Calculated properties

r²SCAN predicts that Cu4KCl5 (I-4) has a formation energy of -0.88 eV/atom.

r²SCAN predicts that TaHf2B4N (P6_3/mmc) has a formation energy of -1.15 eV/atom.

r2SCAN+rVV10 predicts that W2CCl2 (P-3m1) has a formation energy of -0.35 eV/atom.

r²SCAN gives Pt9Ba2B6 (P6/mmm) a formation energy of -0.49 eV/atom.

r²SCAN predicts that Fe4HfAs2 (P4_2/mnm) has a formation energy of -0.28 eV/atom.

r²SCAN gives Co3U2Si5 (Ibam) a formation energy of -0.57 eV/atom.

r2SCAN+U gives MnCuRb2F6 (I4/mmm) a formation energy of -2.72 eV/atom.

r²SCAN gives NaBH4 (F-43m) a formation energy of -0.36 eV/atom. Measurements on NaBH4 (Fm-3m) find a formation enthalpy of -0.326 eV/atom (298 K).

r2SCAN+rVV10 predicts that VAg2KS4 (P2) has a formation energy of -0.76 eV/atom.

r2SCAN+rVV10 gives NaClO4·H2O (Pna2_1) a formation energy of -0.82 eV/atom. When NaClO4(H2O) (monoclinic, C2/c) is measured, the formation enthalpy is -678 kJ/mol (298 K).

r²SCAN predicts that Zn3As2 (R3m) has a formation energy of -0.18 eV/atom. In experiments on Zn3As2 (I41/acd), the formation enthalpy is -136.4 kJ/mol, or -0.2827 eV/atom (emf of a molten-salt cell).

r2SCAN+U gives CoFr2O3 (Cmcm) a formation energy of -1.31 eV/atom.

r²SCAN predicts that Al2Ni2Si (P-3m1) has a formation energy of -0.60 eV/atom.

r²SCAN gives ScNi4Hg (F-43m) a formation energy of -0.32 eV/atom.

PBE gives ordered Na2.5Li0.5As (Pmma) a formation energy of -0.46 eV/atom.

PBE gives Cu4KAs2 (R-3m) a formation energy of -0.18 eV/atom.

r²SCAN gives Ni3FeC (Pm-3m) a formation energy of 0.19 eV/atom.

r2SCAN+U+rVV10 gives VSBr3 (P2/c) a formation energy of -0.68 eV/atom.

r²SCAN predicts that PtZrSi (Pnma) has a formation energy of -1.24 eV/atom.

r²SCAN predicts that Hg10Te9 (R3m) has a formation energy of -0.14 eV/atom.

r²SCAN predicts that MnMgSe2 (P-4m2) has a formation energy of -1.20 eV/atom.

r2SCAN+rVV10 predicts that InK3Br4 (Fmm2) has a formation energy of -1.65 eV/atom.

PBE predicts that Ga2IrRuY2 (Pmn2_1) has a formation energy of -0.69 eV/atom.

r²SCAN gives PdFeSb4 (P2/m) a formation energy of -0.14 eV/atom.

PBE predicts that SnRu5Nb2B2 (P4/mbm) has a formation energy of -0.41 eV/atom.

r²SCAN gives Bi3ZnSm5 (P6_3/mcm) a formation energy of -0.86 eV/atom.

r2SCAN+rVV10 gives MnBa2Sb2 (Ibam) a formation energy of -1.07 eV/atom.

r²SCAN gives Ga2Ti6Ge (P-62m) a formation energy of -0.50 eV/atom.

HSE06 predicts that Mg3ZnS4 (P-43m) has a formation energy of -1.41 eV/atom.

HSE06 gives NaBeP (P63/mmc) a formation energy of -0.54 eV/atom.

r2SCAN+rVV10 gives SnZrO4 (P2/c) a formation energy of -2.83 eV/atom.

vdW-DF3-opt2 gives SnRb2Br5Cl (I4mm) a formation energy of -1.31 eV/atom.